Calculated properties

silver(II) fluoride (Pbcn) was studied in r²SCAN, where its unit-cell parameter a equals 5.542 Å, its unit-cell parameter b equals 10.48 Å, its c-axis length equals 5.709 Å, its crystal density equals 5.843 g/cc, its mean NN distance equals 2.088 Å and its minimum interatomic distance equals 2.062 Å. Experiment gives AgF2 (Pbca) a density of 5.942 g/cm³ (293 K).
Within PBEsol, an O substitutional on N in ScZrN (P3m1) (1/9 substitution) is found to have an energy of substitution of -1.76 eV.
Hf<sub>2</sub>CrIn (P4/mmm) was studied in TASK, where its electronic DOS in a window of about ±0.2 eV centered on the Fermi energy equals 0.584 states/eV per atom and its average band velocity magnitude at E<sub>F</sub> equals 3.570 10⁵ m/s.
Sc<sub>2</sub>SnO<sub>2</sub> (I4/mmm) was studied in PBEsol, where its formation energy from the elements equals -2.56 eV per atom.
A Ti substitutional on Zr in ZrPd<sub>5</sub>As (P4/mmm) (1/4 substitution) was studied in PBEsol, where its energy of substitution equals 0.78 eV.
Within r²SCAN, a neutral Sb-on-Mn antisite in Mn<sub>2</sub>Ni<sub>9</sub>Sb (P4/mmm) (48 atoms/cell) is found to have an electronic DOS in a window of about ±0.4 eV centered on the Fermi energy of 0.597 states/eV per atom, a spin polarization ratio near the Fermi energy of -25.78 %, a net μ<sub>spin</sub> per cell of 41.59 μB and a largest atomic spin magnetic moment of 3.629 μB.
The (10-10) surface of Au<sub>5</sub>Al (P-62m) (film thickness 4.3 Å) was studied in PBEsol, where its mean NN distance equals 2.744 Å, its height difference between the highest and lowest nuclei in the film equals 2.783 Å and its minimum interatomic distance equals 2.719 Å.
Hf<sub>2</sub>SnSe<sub>6</sub> (C2/m) was studied in mBEEF (remark: doubtful: it includes the strain energy of another functional's geometry), where its formation energy from the elements equals -1.01 eV per atom.
The (001) surface of SrSnF<sub>6</sub> (Fm-3m) (film thickness 17.5 Å) was studied in HISS+SOC, where its electron affinity equals 3.04 eV.
Within PBEsol, the (100) surface of Mn<sub>2</sub>CrGeN (I4/mcm) (film thickness 10.3 Å) (remark: doubtful) is found to have a vacuum work function of 3.81 eV.
The (100) surface of ordered Cd<sub>0.5</sub>Zn<sub>0.5</sub>S<sub>0.5</sub>Se<sub>0.5</sub> (Pmn2<sub>1</sub>) (film thickness 14.2 Å) was studied in r²SCAN, where its calculated minimum vertical band gap equals 2.111 eV. Experiment gives Cd0.5Zn0.5S0.5Se0.5 (wurtzite, P63mc) a band gap of 2.43 eV (film, 300 K, optical transmission).
The (010) surface of TlInF3 (C2/m) (6.5 Å film) was studied in PBEsol, where its electron affinity equals 3.63 eV.
The (10-10) surface of Y<sub>2</sub>RuIn<sub>3</sub> (P6<sub>3</sub>/mmc) (film thickness 5.0 Å) was studied in r²SCAN, where its vacuum work function equals 3.36 eV.
Within r²SCAN, the (001) surface of Y<sub>6</sub>CoCu<sub>5</sub> (Immm) (film thickness 14.4 Å) is found to have a mean NN distance of 2.829 Å, a height difference between the highest and lowest nuclei in the film of 12.15 Å and a minimum interatomic distance of 2.757 Å.
Within r²SCAN, a neutral missing Al atom in LaIrAl (Pnma) (24 atoms/cell) (remark: doubtful: the result may have an error that comes from the set-up or the analysis) is found to have a mean outward NN displacement Δr around the defect of 0.182 Å.
Within PBEsol, the (100) surface of ordered Cs<sub>0.5</sub>Li<sub>0.5</sub>I (P4/nmm) (film thickness 11.0 Å) is found to have an electron affinity of 1.91 eV.
Ag<sub>8</sub>Sn (I4/mmm) was studied in LDA (remark: doubtful), where its electronic DOS in a window of about ±0.2 eV centered on the Fermi energy equals 0.234 states/eV per atom.
Within HSE06, Ta<sub>6</sub>RhSb (P-4m2) is found to have a formation energy from the elements of -0.29 eV per atom.
The (100) surface of AuSnBi<sub>2</sub> (Pmmn) (film thickness 7.8 Å) was studied in r²SCAN (remark: doubtful), where its electronic DOS in a window of about ±0.2 eV centered on the Fermi energy equals 0.543 states/eV per atom.
The (11-20) surface of CdTiTeO<sub>6</sub> (P312) (film thickness 5.2 Å) was studied in HSE06, where its electron affinity equals 4.96 eV.
Within rev-vdW-DF2, La<sub>2</sub>PtCu<sub>3</sub>Al<sub>4</sub> (P-4m2) is found to have an electronic DOS in a window of about ±0.4 eV centered on the Fermi energy of 0.646 states/eV per atom.
A neutral missing Te atom (site 5 of 7) in ordered W<sub>0.5</sub>Mo<sub>0.5</sub>S<sub>0.25</sub>Te<sub>1.75</sub> (P3m1) (36 atoms/cell) was studied in PBEsol+DMFT, where its maximum PM-phase persistent d-shell moment equals 0.572 μB and its maximum instantaneous local moment of a d shell equals 1.841 μB.
Within N12, Co<sub>3</sub>Cu<sub>2</sub>Al<sub>2</sub> (R3m) (remark: doubtful: it includes the strain energy of another functional's geometry) is found to have a formation energy from the elements of 0.07 eV per atom.
Within LDA, the (010) surface of La<sub>2</sub>InGe (Amm2) (film thickness 13.9 Å) is found to have a vacuum work function of 3.24 eV.